According to r2SCAN+rVV10, GeS (germanium monosulfide) (P4/nmm) has a theoretical energy band gap of 0.92 eV. In experiments on GeS (Pnma), the band gap is 1.59 eV (single crystal, room-temperature absorption).
At the MS2 level, AgCu (P63/mmc) shows a theoretical energy band gap of 0.00 eV.
According to DFT-LDA, SrLaPd2Sb2 (P-3m1) has a theoretical energy band gap of 0.00 eV.
At the DFT (PBEsol) level, InO (indium monoxide) (I4/mmm) shows a theoretical energy band gap of 0.54 eV.
According to hybrid DFT (HSE06), ScCu2 (P6/mmm) has a theoretical energy band gap of 0.00 eV.
At the WC level, Ge3Si6C (Cm) (-1.5% uniaxial strain parallel to [001]) shows a theoretical energy band gap of 0.00 eV.
According to DFT (r2SCAN), Rh2PdGa (I4/mmm) has a theoretical energy band gap of 0.00 eV.
According to CAM-B3LYP, ZnSiN2 (zinc silicon nitride) (R3m) (external pressure of 3 GPa) has a theoretical energy band gap of 5.47 eV.
At the hybrid DFT (HSE06) level, Ga5AlN6 (P3m1) shows a theoretical energy band gap of 3.27 eV.
At the HISS level, Y2RuCo3 (R-3m) (on the lattice of Sc2RuCo3) shows a theoretical energy band gap of 0.00 eV.
At the DD-PBE0 level, TlCdFI2 (P21/m) shows a theoretical energy band gap of 3.64 eV.
At the PBEsol0 level, NaBe4As3 (P4/mmm) shows a theoretical energy band gap of 1.41 eV.
According to hybrid DFT (HSE06), Ta3Mo5 (Cmmm) has a theoretical energy band gap of 0.00 eV.
According to DFT (r2SCAN), SrMgZn3 (I-4m2) has a theoretical energy band gap of 0.00 eV.
At the HISS level, Co2Al2Si (P-3m1) (-1% uniaxial strain along [0001]) shows a theoretical energy band gap of 0.00 eV.
According to LDA+SOC, YGa2AlN4 (Pmm2) has a theoretical energy band gap of 1.61 eV.
At the GW (G0W0@PBE) level, Li2TlAsI6 (R-3) (+2% uniaxial strain parallel to [0001]) shows a theoretical energy band gap of 2.99 eV.
At the MN15 level, chalcopyrite MgSiP2 (I-42d) shows a theoretical energy band gap of 3.18 eV. Experiment gives it a band gap of 2.03 eV (chalcopyrite, 298 K, pseudodirect, E perpendicular to c, photoconductivity).
According to r2SCAN0, BaSc2HfO6 (R3) has a theoretical energy band gap of 7.26 eV.
According to DD-RSH-CAM, CsRbS2 (Pmc21) has a theoretical energy band gap of 4.10 eV.
At the r2SCAN0 level, Cd5SeTe4 (R3m) shows a theoretical energy band gap of 2.12 eV. As measured, Cd5SeTe4 (alloy, F-43m) has a band gap of 1.43 eV (photoluminescence).
At the hybrid DFT (HSE06) level, zircon-type yttrium orthovanadate (+1.5% [001]/[100] shear strain) shows a theoretical energy band gap of 4.59 eV. In experiments on unstrained YVO4 (I41/amd), the band gap is 3.5 eV.
According to hybrid DFT (HSE06), rutile-type tungsten dioxide (ε_biax = -0.5% in the (100) plane) has a theoretical energy band gap of 0.00 eV.
According to DFT (PBEsol), cubic calcium metasilicate perovskite (Pm-3m) (+2% uniaxial strain parallel to [001]) has a theoretical energy band gap of 3.68 eV.